Simulation summary

crystal & symmetry & case & method & remark & result & experiment \\
\hline
La$_2$Sb & Pnma, No. 62 & - & HSE06 & - & calculated energy band gap 0.00 eV & La2Sb (I4/mmm): band gap = 0 eV (a metal, no gap) \\
(010)-oriented K$_2$Ni$_3$S$_4$ surface & Fddd, No. 70 & film 9.9 angstroms in thickness & HSE06 & - & calculated energy band gap 0.00 eV & - \\
GaGe$_2$Bi & I$\bar{4}$2d, No. 122 & - & PBEsol & without LO-TO splitting & highest Γ-point phonon frequency 261 cm⁻¹ & - \\
CoPt & P$\bar{3}$m1, No. 164 & - & EAM (force field) & - & mean atomic volume 13.0 Å³/atom & CoPt (P4/mmm): volume = 13.34 Å³/atom (diffraction) \\
V$_3$P & Pm$\bar{3}$n, No. 223 & - & r²SCAN & - & unit cell dimension a 4.600 Å & - \\
AuAgIn & P4/nmm & - & MACE-MPA-0 (machine-learned potential) & - & elastic modulus C$_{44}$ 20.71 GPa; Voigt-Reuss-Hill Poisson ratio ν$_{VRH}$ 0.410 & - \\
GeSi7 & P2/c & C substituting for Ge, 1 in 4 & r²SCAN & - & unit cell dimension a 7.623 Å; cell length b 5.390 Å; c-axis length 8.521 Å; average distance from the impurity site to the 4 nearest atoms 1.993 Å; relative change in volume per atom -4.264 % & - \\
Sc7CBr12 & R3 & - & HSE06 & doubtful: a missing or small moment may come from starting with too little spin, or none & density of states N(E) averaged over approximately E$_F$ ± 0.4 eV 0.301 states/eV per atom & - \\
AlSi13C2Ge12 & P1 & - & r²SCAN & - & unit cell dimension a 8.481 Å; cell length b 8.514 Å; c-axis length 8.518 Å & - \\
PbSn4S5 & I4 & neutral Sn-on-S antisite (next to 1 Pb and 5 Sn), 30-atom cell & revTPSS & doubtful: the cells may differ in a second way, such as a distortion that only some of them made, so their differences needn't come from the stated change & calculated ε(lowest unoccupied) − ε(highest occupied) 0.000 eV & - \\
BeZnSnGeP4 & I-4, #82 & - & PBEsol & - & bulk modulus 81 GPa & - \\
(100)-oriented ScMn$_2$Al$_5$ surface & I4/mmm, No. 139 & film 7.8 angstroms in thickness & r²SCAN & - & net spin moment 0.85 μB per atom & - \\
cubic barium tin oxide & Pm$\bar{3}$m, No. 221 & $\mathrm{S_{O}}$ center, doped with 4.17% sulfur & HSE06 & - & average distance from the impurity site to the 2 nearest atoms 2.311 Å; relative change in volume per atom 3.261 % & - \\
NdRu2Ge2 & I4/mmm, #139 & - & PBEsol & - & density of states N(E) averaged over approximately E$_F$ ± 0.2 eV 0.522 states/eV per atom & - \\
MgZn$_2$P$_2$ & - & film, in (11$\bar{2}$0) orientation,, about 8 Å thick, orientation given in the ordered crystal's axes, with cadmium in place of the outermost zinc & HISS+SOC & - & calculated minimum direct energy gap 1.286 eV & - \\
Sn2GeSiO8 & Imm2 & (010) surface, 9.7 Å film & HSEsol & - & E$_{vac}$ − E$_{CBM}$ 5.63 eV & - \\
Al3B5N5P3 & Cm & sheet, 2 layers & HSEsol & - & conduction-band effective mass 0.60 m0 & - \\
ordered Sr$_2$InAu$_3$Sn$_{0.5}$Ge$_{3.5}$ & I$\bar{4}$2m, No. 121 & - & HSE06 & - & calculated energy band gap 0.00 eV & - \\
Zr2Ta2MoC5 & C2/m & neutral C vacancy (next to 6 Ta), 30-atom cell, from the pure elements & optB88-vdW & doubtful: it includes the strain energy of another functional's geometry & energy of formation 0.74 eV & - \\
Nb & Fd-3m & (111) surface, 11.0 Å film & PBEsol & - & density of states N(E) averaged over approximately E$_F$ ± 0.2 eV 0.865 states/eV per atom & - \\
ordered Bi$_3$O$_4$I$_{0.5}$Cl$_{0.5}$ & I4/mmm, No. 139 & - & HSE06 & - & mean atomic volume 18.6 Å³/atom & - \\
CoNi4 & I4/m & - & PBEsol & - & polycrystalline shear wave velocity 3.522 km s⁻¹; θ$_D$ from elastic constants 535.8 K & - \\
YRh$_2$NiB & P2/m, No. 10 & $\mathrm{O_{B}}$ center, 1 out of 6 & SOGGA & - & density of states N(E) averaged over approximately E$_F$ ± 0.4 eV 0.420 states/eV per atom & - \\
(10$\bar{1}$0)-oriented MgVN$_2$ surface & R$\bar{3}$m, No. 166 & film 6.7 angstroms in thickness & HISS & - & net spin moment 0.25 μB per atom & - \\
ordered Hf$_{0.2}$Zr$_{0.4}$Ti$_{0.4}$N & I4mm, No. 107 & - & PBEsol & - & lowest Γ-point phonon frequency excluding acoustic modes (imaginary reported as negative) 106.5 cm⁻¹ & - \\
(110)-oriented Fe$_5$Pt$_2$PdNi$_2$ surface & P4/mmm, No. 123 & film 3.7 angstroms in thickness & HSE06 & - & electron work function 4.70 eV & - \\
V3Pd5 & Cmmm & Ti substituting for V (next to 8 Pd and 4 V), 1 in 12 & optPBE-vdW & doubtful: it includes the strain energy of another functional's geometry & ΔE$_{sub}$ -0.54 eV & - \\
ZrTi$_2$VS$_8$ & P$\bar{1}$, No. 2 & $\mathrm{v_{Ti}}$ (q = 0) center (site 1 of 2), supercell of 36 atoms & HSE06 & - & density of states N(E) averaged over approximately E$_F$ ± 0.4 eV 0.211 states/eV per atom; spin polarisation near the Fermi level -53.71 %; total spin moment per cell 0.829 μ_B; maximum spin magnetic moment on a single atom 0.928 μ_B & - \\
ZnGa$_3$Al$_{12}$ & P4/mmm, No. 123 & $\mathrm{In_{Al}}$ center (site 3 of 5), 1 out of 24 & mBEEF & doubtful: it includes the strain energy of another functional's geometry & ΔE$_{sub}$ 0.58 eV & - \\
In$_3$NPSb & Cm, No. 8 & $\mathrm{V_{Sb}}$ (q = 0) center (site 2 of 2), supercell size: 36 atoms, reference: pure elements & PET-OMat-S (machine-learned potential) & - & energy of formation 0.44 eV & - \\
Cs$_4$AsI & R$\bar{3}$m, No. 166 & - & r²SCAN & - & unit cell dimension a 6.381 Å; c-axis length 30.11 Å & - \\
(010)-oriented TaW$_3$ surface & Immm, No. 71 & film 9.0 angstroms in thickness & HISS+SOC & - & density of states N(E) averaged over approximately E$_F$ ± 0.2 eV 0.455 states/eV per atom & - \\